First-principles data

Within MACE-MPA-0 (machine-learned potential), indium(III) fluoride (InF₃) [Pm3̄m] ((001) plane strained biaxially by -1.2%) is found to have a volume per atom of 18 Å3/atom. When unstrained InF3 (R-3c) is measured, the volume is 15.19 Å³/atom (diffraction).
InYCa₂Se₅ [Cmc2₁] was studied in HSE06@PBE, where its computed bandgap equals 2.3 eV.
Within r2SCAN+D3(BJ), Mo₃WS₄Se₄ [P3m1] (+2% (0001) biaxial strain, out-of-plane dimension fixed) is found to have an average nearest-neighbor distance of 2.472 Å, a d_min(Mo–first shell) of 2.425 Å and a longest Mo–neighbour distance in the first coordination sphere of 2.534 Å.
B2 RuZr was studied in r2SCAN, where its volume per atom equals 17 Å3/atom. Experimentally, RuZr (Pm-3m) has a volume of 17.16 Å³/atom (diffraction).